r²SCAN+rVV10 run on Eu₂SeCl₂ (P3̄m1) finished: volume = 27.8 A^3/atom
r2SCAN run on TlGd₂ (P6₃/mmc) finished: volume = 29.1 A^3/atom; vs lab value: volume = 28.34 Å³/atom (diffraction)
r²SCAN+rVV10 run on elpasolite Cs2LiLaBr6 (Fm-3m) finished: volume = 35.0 A^3/atom
r²SCAN+U run on ZnSb2O4 (P42/mbc), no spin finished: volume = 15.5 A^3/atom; vs lab value: ZnSb2O4 (P42/mbc): volume = 15.28 Å³/atom (diffraction)
PBEsol run on HgCa₂TeO₆ (P1̄) finished: volume = 13.6 A^3/atom
r²SCAN+rVV10 run on Li2MnI4 (I-42m) finished: volume = 35.0 A^3/atom
r²SCAN+U run on OsCrBa₂O₆ (P6₃/mmc) finished: volume = 13.2 A^3/atom
r²SCAN+U+rVV10 run on Fe₂AgCl₇ (C2/c) finished: volume = 21.6 A^3/atom
r²SCAN+U run on Ti₂KF₇ (P4/m) finished: volume = 15.7 A^3/atom
r2SCAN run on Ba2Mn2SnAs4 (Pm) finished: volume = 28.7 A^3/atom
PBE run on CdAcCsTe₃ (Cmcm) finished: volume = 43.9 A^3/atom
r2SCAN run on Li2SrEuBi2 (P-3m1) finished: volume = 28.9 A^3/atom